- Ti5SiN8 (F-43m), biaxially strained by +1% in the (001) plane: PBE volume per atom 10.6 Å³/atom
- mercury(II) sulfate (HgSO4) (F-43m): GW (G0W0@PBEsol) calculated min. direct gap 4.779 eV
- epsilon-FeSi-type nickel monosilicide: r2SCAN volume per atom 11.1 Å³/atom [measured: NiSi (Pnma): volume 12.15 Å³/atom (diffraction)]
- Nb2Se5 (I4/mmm), under an applied pressure of 4 GPa: RPBE volume per atom 37.2 Å³/atom
- rock-salt scandium(III) nitride (Fm-3m): HSE06 (remark: doubtful: the step to a band edge, which was taken from another method's bands, may not hold here) calculated bandgap energy 0.94 eV [measured: band gap 0.9 eV]
- Pb3GeTeSe3 (Cm): MACE-MPA-0 (machine-learned potential) volume per atom 31.1 Å³/atom
- half-Heusler ZrCoAs: PBE C44 77.06 GPa, Hill-averaged Poisson ratio 0.273, longitudinal sound speed in the polycrystalline material 5.901 km s⁻¹, shear sound speed (polycrystalline) 3.300 km s⁻¹, Debye temperature from elastic constants 428.7 K
- ordered TlCl0.5I0.5 (Amm2), uniaxial strain ∥ [100]: -4.5%, transverse dimensions constant: HSE06 calculated bandgap energy 2.21 eV
- FeYAsS (P4/nmm), antiferromagnetic order between adjacent (110) planes: PW91 (remark: doubtful: it includes the strain energy of another functional's geometry) total energy with respect to the ferromagnetically initialised solution -100.3 meV per Fe atom
- AlHf2NbO8 (Cmm2): PET-OMat-S (machine-learned potential) volume per atom 11.7 Å³/atom
- AuBi3 (P4/mmm): optB88-vdW (remark: doubtful) average Fermi velocity 10.82 10⁵ m/s
- RhAuPb4 (I422): PBEsol a-axis lattice constant 6.957 Å, lattice parameter c 5.788 Å, ρ 13.38 g/cm^3, average nearest-neighbor distance ⟨dNN⟩ 2.956 Å
- layered perovskite caesium antimony bromide, uniaxial strain ∥ [1-100]: +2%, transverse dimensions constant: MACE-MPA-0+D3(BJ) (machine-learned potential) E(ε) − E(0) 0.918 meV/atom, tension-positive uniaxial stress 0.393 GPa
- Mo2Pt3Pd (Pmm2): PBEsol first-shell Pt bond distance (max.) 2.799 Å
- In2GaAlSb4 (Cm), biaxially strained by +3% in the (001) plane: PBE volume per atom 34.4 Å³/atom
- Ti5Al2C3 MAX phase: PBEsol N(E) within ~0.2 eV of EF 0.314 states/eV per atom
- V4AlC3 MAX phase, +4.5% biaxial strain in (0001), no Poisson relaxation: LAK calculated bandgap energy 0.00 eV
- SnGeSi4 (P3m1): PET-MAD-S 1.6 (machine-learned potential) (remark: without LO-TO splitting) top zone-centre optical mode 483 cm-1
- KLi2BN2 (I4/mmm): HSE06@PBE calculated bandgap energy 4.83 eV
- CTa2 (P-3m1), constrained to the CV2 lattice: LDA N(E) within ~0.2 eV of EF 0.384 states/eV per atom, average Fermi velocity 5.168 10⁵ m/s
- Al3PAs2 (Imm2): r2SCAN direction-averaged hole mass mh (harmonic mean) 0.301 mₑ, shear modulus (VRH average) 47.16 GPa, Hill-averaged Young's modulus 118.4 GPa, Hill-averaged Poisson ratio 0.255, hardness (Vickers, empirical estimate) 7.121 GPa
- W2MoO9 (Cmmm): PBEsol a-axis lattice constant 7.384 Å, b lattice parameter 12.77 Å, lattice parameter c 3.793 Å, ρ 5.641 g/cm^3, average nearest-neighbor distance ⟨dNN⟩ 1.897 Å
- CsMnCl3 (R-3m): PET-OMat-S (machine-learned potential) (remark: not the ground state) volume per atom 29.2 Å³/atom [measured: volume 27.94 Å³/atom (diffraction)]
- BiSb3Te6 (Cm), +1.2% biaxial strain in the (100) plane: PBE+D3(BJ) first-shell Bi bond distance (max.) 3.213 Å, out-of-plane strain ε⊥ for the (100) orientation -1.312 %
- AgAuS (Cmcm): PBEsol (remark: doubtful) average nearest-neighbor distance ⟨dNN⟩ 2.405 Å
- LaYSe3 (P3m1): PBEsol ρ 5.657 g/cm^3, average nearest-neighbor distance ⟨dNN⟩ 2.888 Å, a-axis lattice constant 4.675 Å, lattice parameter c 7.207 Å, average Se-site bond length (first coordination sphere) 3.217 Å
- ordered Sn0.125Si0.875 (P3m1): PBE N(E) within ~0.2 eV of EF 0.090 states/eV per atom
- Zn2GaSc3O8 (Cm), constrained to the Zn2GaAl3O8 lattice: PBE (remark: doubtful) direction-averaged hole mass mh (harmonic mean) 1.245 mₑ
- rock-salt magnesium monosulfide, biaxially strained by -1.5% in the (001) plane: HSE06@PBE calculated bandgap energy 3.78 eV
- BaSrHfTiO6 (Pmm2), -4.5% biaxial strain in (001), no Poisson relaxation: LDA εs 29.6
- B1 hafnium(III) nitride: rev-vdW-DF2 N(E) within ~0.2 eV of EF 0.305 states/eV per atom, average Fermi velocity 10.78 10⁵ m/s
- AuP2SbSe6 (C2), constrained to the AgP2SbSe6 lattice: PBEsol+D3 calculated bandgap energy 1.01 eV